DFT results

- Ba2MnFeO6 in P4/mmm, -2.4% uniaxial strain along [100]: PET-OMat-S (machine-learned potential) mean atomic volume 13 Å³/atom
- Sr<sub>2</sub>Cr<sub>2</sub>In in C2/c: DFT-PBE mean atomic volume 29 Å³/atom
- InGa<sub>6</sub>AlN<sub>8</sub> in P-42m, (001) plane strained biaxially by -2.4%: MACE-MPA-0+D3(BJ) (machine-learned potential) mean atomic volume 11 Å³/atom
- Ge3Si in P-6m2, +1% uniaxial strain along [0001]: Tersoff (force field) mean atomic volume 22 Å³/atom
- Co<sub>4</sub>AgCu<sub>3</sub> in I4/mmm, ε_[001] = +0.8%, uniaxial: EAM (force field) mean atomic volume 12 Å³/atom
- SiO<sub>2</sub> in P2<sub>1</sub>3: BKS (force field) mean atomic volume 14 Å³/atom [experimental value: volume = 15.29 Å³/atom (diffraction)]
- Ag<sub>3</sub>Cu<sub>3</sub>Sn<sub>2</sub> in Pmm2: MACE-MPA-0 (machine-learned potential) mean atomic volume 17 Å³/atom
- Sr2Mn2ZnPb3 in I4mm: SevenNet-0 (machine-learned potential) mean atomic volume 29 Å³/atom
- LiLaTi<sub>2</sub>O<sub>6</sub> in I-42m, pressurized to 4.5 GPa: DFT-PBE mean atomic volume 11 Å³/atom
- NbMo<sub>3</sub>O<sub>8</sub> in C2/m: DFT-PBEsol mean atomic volume 11 Å³/atom
- CePrH4 in R-3m: DFT-PBEsol mean atomic volume 13 Å³/atom
- LaLuO<sub>3</sub> in P3m1: DFT (r2SCAN) mean atomic volume 15 Å³/atom